- Li2HfN2 (space group P-3m1), (10-11) surface, 7.5 Å film: PW91 ionization potential 3.0 eV
- Ga2NAs (space group R3m), (11-20) slab, d_slab = 5.4 Å: MACE-MPA-0 (machine-learned potential) surface energy 0.5 J/m²
- Ge2SSe (space group Pmc21): rev-vdW-DF2 lattice constant a 3.787 Å, lattice constant b 4.357 Å, lattice constant c 10.82 Å, density 4.768 g/cm³, mean distance to the nearest neighbour 2.486 Å, mean spacing of the layers 5.410 Å
- Zr2NC (space group R-3m): PW91 volume 13 Å³ per atom
- ZnSiN2 (space group P3m1), (11-20) slab, d_slab = 4.6 Å: HSE06@PBE electron affinity 4.0 eV
- Zn6SeS2Te3 (space group P31m): vdW-DF-cx (remark: doubtful: the gap is so narrow that the bands may be inverted) hole mass (harmonic mean over directions) 0.180 m_e
- NiFe (space group Pmmn), (100) surface, 7.5 Å film: MEAM (force field) surface energy 2.2 J/m²
- zirconium titanium telluride (ZrTiTe4) (space group P2/m), isolated sheet, 2 layers thick: PBE+D3(BJ) mean distance to the nearest neighbour 2.793 Å, height between the outermost atoms 10.15 Å, mean spacing of the layers 6.506 Å
- Ag-Al compound AgAl (space group I4_1/amd), (001) slab, d_slab = 6.3 Å: WC computed band gap 0.0 eV
- beta-Ga2O3 (space group C2/m), (100) surface, 17.9 Å film: r²SCAN electron affinity 4.5 eV [experimental value: electron affinity 4 eV (single crystal, (100) face, photoemission spectroscopy)]
- SrBi2O6 (space group P-31m): r2SCAN+rVV10 shear modulus (Hill average) 38.74 GPa, Young's modulus (Hill average) 101.1 GPa, elastic constant C11 186.7 GPa, elastic constant C12 99.67 GPa, elastic constant C13 52.66 GPa, elastic constant C33 85.02 GPa
- zirconium tungsten oxide (Zr3WO8) (space group P1): PBE density 6.962 g/cm³, mean distance to the nearest neighbour 2.068 Å, lattice constant a 5.127 Å, lattice constant b 5.186 Å, lattice constant c 5.347 Å, mean distance from Zr to its 7 nearest neighbours 2.172 Å
- zirconium titanium oxide (ZrTiO4) (space group I4_1/amd): PBEsol computed band gap 3.5 eV [experimental value: ZrTiO4 (alloy, Pbcn): band gap 3.65 eV (diffuse reflectance at room temperature)]
- SnGe2N4 (space group Pm), neutral V_Ge (site 4 of 4), 28-atom cell, chemical potentials of the pure elements: WC (remark: doubtful: it includes the strain energy of another functional's geometry) defect formation energy 7.7 eV
- Mo-Ru compound MoRu (space group P-6m2), (11-20) slab, d_slab = 9.6 Å: PW91 (remark: doubtful: it includes the strain energy of another functional's geometry) surface energy 2.6 J/m²
- HfSn2S5Se, P_S (site 3 of 5) in a sheet, doped with 10% phosphorus: PBEsol (remark: doubtful) work function 6.3 eV
- Sn3Ge2C3 (space group Cmm2): PBE (remark: doubtful: it includes the strain energy of another functional's geometry) energy of formation 0.7 eV per atom
- GeSiO4 (space group P-421m), (100) surface, 8.7 Å film: PBEsol (remark: doubtful: it includes the strain energy of another functional's geometry) surface energy 1.2 J/m²
- HfPbSi4N8 (space group R3m): PET-MAD-S 1.6 (machine-learned potential) elastic constant C44 81.13 GPa, highest zone-centre vibration of the computed cell 933.9 cm⁻¹, energy of mixing from HfSi2N4 and PbSi2N4 in the R3m structure 38.83 meV/atom
- AuBr, Se substituting for Br in a sheet, 1 in 18: HSE06 electron affinity 5.3 eV
- MoSeS (space group P-3m1): LDA computed widest gap near the Fermi level 0.561 eV, computed gap between filled and empty levels 0.561 eV [experimental value: MoSeS (P3m1): optical gap 1.68 eV (film, 1 layer, photoluminescence)]
- In3GaN3As (space group P3m1), (11-20) slab, d_slab = 3.6 Å: revPBE+D3(BJ) ionization potential 5.3 eV
- TiTaSi4 (space group Amm2): PBEsol volume 14 Å³ per atom
- indium gallium aluminum nitride (InGa3Al2N6) (space group Cm), P_N (site 1 of 6), 1/12 substitution: PBE lattice constant a 17.38 Å, lattice constant b 3.288 Å, lattice constant c 5.319 Å, mean distance from the doped site to its 4 nearest neighbours 2.284 Å, change in volume per atom 5.303 %